LiYCu4 [F-43m], -2.25% uniaxial strain along [110], other dimensions held
functional: LDA
density of states within about 0.2 eV of the Fermi energy: 0.557 states/eV per atom
strain energy E_s: 3.836 meV/atom
uniaxial tensile stress (negative in compression): -4.320 GPa

WMnO4 [Cmmm]
functional: r2SCAN
density of states within about 0.2 eV of the Fermi energy: 0.244 states/eV per atom
spin polarisation near the Fermi level: 61.22 %
maximum site-projected spin moment: 3.919 μ_B
measured: WMnO4 (wolframite, monoclinic P2/c): ordered moment = 4.5 μB (for Mn, 9 K, neutron diffraction)

SnWS4 [P2/m], on the lattice of SnWSe4
functional: LDA (VWN)
remark: doubtful
density of states within about 0.2 eV of the Fermi energy: 0.210 states/eV per atom

MnIrB2P2 [P1], at 6 GPa
functional: PBE
remark: doubtful: the cells may differ in a second way, such as a distortion that only some of them made, so their differences needn't come from the stated change
density of states within about 0.2 eV of the Fermi energy: 0.161 states/eV per atom

cubic V3Si, +3% biaxial strain in the (001) plane
functional: LDA
density of states within about 0.2 eV of the Fermi energy: 1.235 states/eV per atom
strain energy E_s: 18.34 meV/atom
average in-plane stress (tensile positive): 9.429 GPa

TiNbGe2 [Cmmm]
functional: PBEsol
density of states within about 0.2 eV of the Fermi energy: 0.533 states/eV per atom
Fermi velocity averaged over the Fermi surface: 4.084 10⁵ m/s

CdPbPCl [P3m1]
functional: rev-vdW-DF2
density of states within about 0.2 eV of the Fermi energy: 0.248 states/eV per atom

Li2Si [R-3m]
functional: PBEsol
density of states within about 0.2 eV of the Fermi energy: 0.181 states/eV per atom

Sc2AlP3 [P-6m2], at 10 GPa
functional: LDA (VWN)
density of states within about 0.2 eV of the Fermi energy: 0.202 states/eV per atom

ordered Sn0.4Si0.6 [Imm2], +1% biaxial strain in the (100) plane, other dimensions held
functional: PBEsol
density of states within about 0.2 eV of the Fermi energy: 0.061 states/eV per atom
strain energy E_s: 2.547 meV/atom
average in-plane stress (tensile positive): 1.571 GPa

TaMoCSi [R3m], +1.6% biaxial strain in the (0001) plane, other dimensions held
functional: LDA
density of states within about 0.2 eV of the Fermi energy: 0.823 states/eV per atom
Fermi velocity averaged over the Fermi surface: 3.595 10⁵ m/s

HfLu [P-6m2]
functional: PBE
density of states within about 0.2 eV of the Fermi energy: 1.262 states/eV per atom
Fermi velocity averaged over the Fermi surface: 2.755 10⁵ m/s